Computed values

r²SCAN predicts that Mg2SiO4 [Fd-3m] has a density of 3.580 g/cm³, a mean distance to the nearest neighbour of 1.778 Å, a lattice constant a of 8.052 Å and a shortest distance from Mg to another atom of 2.059 Å. Experiment gives it a density of 3.559 g/cm³ (γ, ringwoodite, spinel, 298 K) and a = 8.069 Å (ringwoodite (γ), single crystal, hydrous, 0.74 wt% H2O).
LDA gives hexagonal TaSSe [P-6m2] a density of states within about 0.2 eV of the Fermi level of 0.797 states/eV per atom.
GW (G0W0 from PBE) predicts that cubic Li2S has a calculated band gap of 5.09 eV.
MEAM (force field) predicts that B2 NiTi [Pm-3m] has a volume of 13.1 Å³ per atom. Measurements on NiTi (P21/m) find a volume of 13.70 Å³/atom (diffraction).
SCAN gives cubic GeC [F-43m] (on the lattice of SiC) a calculated band gap of 1.83 eV.
r²SCAN predicts that Ge2Sb2SeSTe3 [Cm] (at 4 GPa) has a lattice constant a of 12.87 Å, a lattice constant b of 5.730 Å, a lattice constant c of 9.139 Å, a density of 6.085 g/cm³, a mean distance to the nearest neighbour of 2.679 Å and a shortest distance from S to its first shell of neighbours of 2.560 Å.
PBEsol+D3 gives rhombohedral In2PBr [R3m] a calculated smallest direct gap of 1.171 eV.
PBE+D3 predicts that monoclinic In3GaSe4 [Cm] has a hole mass (harmonic mean over directions) of 0.121 m_e.
r²SCAN predicts that orthorhombic Ga3Al3P5As [Pmm2] has a hole mass (harmonic mean over directions) of 0.293 m_e.
PET-MAD-S 1.6 (machine-learned potential) gives trigonal SiGe [P3m1] a shear modulus (Hill average) of 47.92 GPa, a Young's modulus (Hill average) of 119.6 GPa, an elastic constant C11 of 148.3 GPa, an elastic constant C12 of 51.12 GPa, an elastic constant C13 of 36.72 GPa and an elastic constant C33 of 167.2 GPa.
PBE predicts that cubic RuW7 [Im-3m] has a density of states within about 0.2 eV of the Fermi level of 0.710 states/eV per atom.
WC gives a 2D sheet of TaVS2Se2 a work function of 5.08 eV.
PBE predicts that a 2D sheet of VSSe has a formation energy of -0.79 eV per atom.
PBE gives NaAgSe [I4/mmm] an elastic constant C44 of -0.37 GPa.
PET-MAD-S 1.6 (machine-learned potential) gives trigonal Ga6N5P [P3m1] (+2% biaxial strain in the (0001) plane) an energy relative to the unstrained cell of 9.882 meV/atom and a mean in-plane stress, positive in tension of 6.069 GPa.
r²SCAN gives Ba2BiTaO6 [P4/mmm] (remark: doubtful: it includes the strain energy of another functional's geometry) a formation energy of -2.62 eV per atom.
vdW-DF-C09 predicts that triclinic KLi2AuO2 [P1] (remark: doubtful: it relaxed to a cell whose proportions differ from the given one's by over 8%) has a hole mass (harmonic mean over directions) of 3.049 m_e and an energy relative to the I4mm order of 54.52 meV/atom.
r²SCAN gives CdIn2Se4 [P-42m] (+1% biaxial strain in the (001) plane) a volume of 29.6 Å³ per atom.
PBE gives L12-ordered PtFe3 (remark: without LO-TO splitting) a highest zone-center phonon of 270 cm⁻¹.
r²SCAN gives orthorhombic Sr3AlAs3 [Cmce] (-4.5% uniaxial strain along [100]) an electron effective mass of 0.48 electron masses.
optB88-vdW gives orthorhombic TiNiGe2 [Pmn2_1] a calculated band gap of 0.00 eV.
PBE predicts that tetragonal Ga2InN3 [I4/mmm] (remark: doubtful: the gap is so narrow that the bands may be crossed or inverted) has a calculated band gap of 0.10 eV.
PBE gives α-GaPO4 [P3_121] (+3% shear strain between [1-100] and [0001]) an energy relative to the unstrained cell of 1.430 meV/atom and a shear stress of 1.122 GPa.
MACE-MPA-0 (machine-learned potential) predicts that monoclinic Cu4SiCO6 [C2] has a volume of 14.9 Å³ per atom.